| crystal | space group | system | functional | remark | result | expt. |
|---|---|---|---|---|---|---|
| orthorhombic CuLi4NCl2 | Immm | - | HISS | - | hole mass (harmonic mean over directions) 1.111 m_e; shear modulus (Hill average) 23.19 GPa; Young's modulus (Hill average) 58.58 GPa; highest zone-centre vibration of the computed cell 804.6 cm⁻¹; Poisson's ratio (Hill average) 0.263; longitudinal speed of sound in a polycrystal 5.521 km/s | - |
| monoclinic HfO2 | - | - | MACE-MPA-0 (machine-learned potential) | - | energy of formation -3.73 eV per atom | formation enthalpy -1144.7 kJ/mol (monoclinic, 298 K) |
| TiNbGa6 | P4/mmm | - | DFT-LDA | - | energy of formation -0.42 eV per atom | - |
| monoclinic Cd2SnNa2Te4 | C2/m | - | r²SCAN | - | mean electron mass 0.25 electron masses | - |
| NbMoCN | R3m | at 2.5 GPa | GGA-PBEsol | - | density of states within about 0.2 eV of the Fermi level 0.395 states/eV per atom; mean Fermi velocity 5.236 10⁵ m/s | - |
| orthorhombic YBO2Se | Cmc2_1 | - | GGA-PBEsol | - | bulk modulus 56 GPa | - |
| Ga2Si2O7 | Fd-3m | - | MACE-MPA-0 (machine-learned potential) | - | shear modulus (Hill average) 70.01 GPa; Young's modulus (Hill average) 191.3 GPa; elastic constant C11 486.6 GPa; elastic constant C12 114.3 GPa; elastic constant C44 31.23 GPa; Poisson's ratio (Hill average) 0.366 | - |
| TiHfGe | P4/nmm | - | GGA-PBEsol | - | volume 17.8 Å³ per atom | - |
| tetragonal GaLuY2O | P4/mmm | external pressure of 15 GPa | TASK | - | density of states within about 0.2 eV of the Fermi level 0.435 states/eV per atom | - |
| Ba2SiO4 | I4/mmm | - | GGA-PBEsol | - | volume 13.7 Å³ per atom | Ba2SiO4 (Pnma): volume 15.84 Å³/atom (diffraction) |
| trigonal GeSi5 | P3m1 | - | r²SCAN | - | volume 20.5 Å³ per atom | - |
| orthorhombic RaBaSe2 | Pmmm | 3/3 superlattice | GAM | - | volume 40.4 Å³ per atom | - |
| orthorhombic TaMg3N3 | Cmcm | +2% equibiaxial strain in (100) | HSE12 | - | calculated band gap 0.28 eV | - |
| rhombohedral Sn4CuPd2 | R-3m | external pressure of 3 GPa | HISS | - | density of states within about 0.2 eV of the Fermi level 0.263 states/eV per atom | - |
| tetragonal BiBaO2Br | I4mm | cell parameters taken from BaBiO2I | HSE | - | calculated band gap 2.81 eV | - |
| trigonal Hf3S5Te | P31m | - | vdW-DF-C09 | - | energy of formation -1.72 eV per atom | - |
| monoclinic PNO | Cc | +1% equibiaxial strain in (001) | GGA-PBEsol | - | volume 12.9 Å³ per atom | - |
| hexagonal Hf2YB6 | P6/mmm | - | HSE | doubtful: it includes the strain energy of another functional's geometry | energy of formation -0.92 eV per atom | - |
| Ba2HFI2 | P-4m2 | - | DD-r²SCANH | - | calculated smallest direct gap 5.610 eV | - |
| Nb4Pt | Fmmm | - | GGA-PBEsol | - | volume 16.9 Å³ per atom | - |
| CaPdGa2Sn | Fmm2 | - | r²SCAN | - | density of states within about 0.4 eV of the Fermi level 0.323 states/eV per atom | - |
| monoclinic SnSe2O6 | P2_1/c | +2.4% equibiaxial strain in (100) | DFT-LDA | - | calculated smallest direct gap 3.675 eV | - |
| tetragonal NiRh4 | I4/m | external pressure of 10 GPa | GGA-PBEsol | - | density of states within about 0.2 eV of the Fermi level 1.412 states/eV per atom | - |
| trigonal Ga2Li2ScCa | P-3m1 | - | GGA-PBEsol | - | elastic constant C33 69.57 GPa; elastic constant C44 20.09 GPa; Poisson's ratio (Hill average) 0.233; longitudinal speed of sound in a polycrystal 4.870 km/s; transverse speed of sound in a polycrystal 2.875 km/s; elastic Debye temperature 348.6 K | - |